Computed values

Task: estimate the PET-OMat-S (machine-learned potential) result for InAl4P5 (R3m) (remark: without LO-TO splitting).
Answer: highest Γ-point phonon frequency 462 cm⁻¹

Q: What does DFT-HSE06 give for defect chalcopyrite CdIn2Te4 (I-4)?
A: The theoretical band gap is 1.65 eV.
When it is measured, the band gap is 1.15 eV (293 K, indirect, unpolarized, optical absorption).

Task: estimate the DFT-r2SCAN result for NbPtAl2 (P4/mmm) (+1.5% uniaxial strain along [001], other dimensions held).
Answer: avg. NN distance rNN 2.715 angstrom, min. Nb–1NN distance 2.894 angstrom and longest center-to-vertex distance in the Nb coordination polyhedron 2.920 angstrom

Q: What does MACE-MPA-0 (machine-learned potential) give for titanium disulphide (TiS2) (Pca2_1)?
A: The atomic volume is 17.2 Å3/atom.
When TiS2 (C2/m) is measured, the volume is 39.12 Å³/atom (diffraction).

Q: What does DFT-PBEsol give for AgIn2BiS2 (I-4m2)?
A: The E_form is -0.17 eV per atom.

Q: What does DFT-PBEsol give for Mo4Al3Pt (Fmm2)?
A: The atomic volume is 15.0 Å3/atom.

Task: estimate the HISS result for zinc monoxide (ZnO) (-1% uniaxial strain along [1-100]).
Answer: atomic volume 11.7 Å3/atom
Experimentally, unstrained ZnO (P63mc) has a volume of 11.80 Å³/atom (diffraction).

Task: estimate the DFT-PBEsol result for Cu3Rh (P63/mmc).
Answer: DOS near EF (about ±0.2 eV) 0.845 states/eV per atom

Q: What does DFT-PBEsol give for Lu2BiSbO8 (C2) (remark: without LO-TO splitting)?
A: The highest Γ-point phonon frequency is 674 cm⁻¹.

Q: What does r2SCAN+D3(BJ) give for Bi3SbS4Br4 (P1)?
A: The theoretical band gap is 1.73 eV.

Q: What does DFT-r2SCAN give for TaPtSi (Pnma)?
A: The E_form is -0.75 eV per atom.

Task: estimate the MACE-MPA-0 (machine-learned potential) result for NbCu2 (P6/mmm).
Answer: K0 181 GPa

Task: estimate the PET-OMat-S (machine-learned potential) result for TaNb2Ru (F-43m).
Answer: atomic volume 16.9 Å3/atom

Task: estimate the r2SCAN+rVV10 result for GeClI (Pnma).
Answer: volumetric mass density 4.303 g/cm3, avg. NN distance rNN 2.502 angstrom, cell parameter a 8.574 angstrom, cell length b 4.091 angstrom, c 10.34 angstrom and avg. 1NN shell distance (Ge site) 2.330 angstrom

Q: What does DFT (LDA) give for HgCd3STe3 (R3m)?
A: The E_form is -0.34 eV per atom.

Task: estimate the PET-MAD-S 1.6 (machine-learned potential) result for TaRhPt (P63/mmc).
Answer: elastic modulus C44 43.52 GPa, polycrystalline Poisson's ratio ν (Hill average) 0.360, polycrystalline P-wave velocity 4.506 km s⁻¹, aggregate shear-wave velocity VS 2.107 km s⁻¹ and ΘD (elastic) 282.6 K